First-principles data

Crystal & Symmetry & Case & Functional & Result & measured \\
\hline
CrPd2 & Fmmm & - & DFT-LDA & computed E$_g$ 0.00 eV & - \\
Cu2Sb-type MnAlGe & P4/nmm & -1% uniaxial strain along [100] & PET-OMat-S (machine-learned potential) & V/N 14.8 Å³ per atom & unstrained MnAlGe (P4/nmm): volume 15.15 Å³/atom (diffraction) \\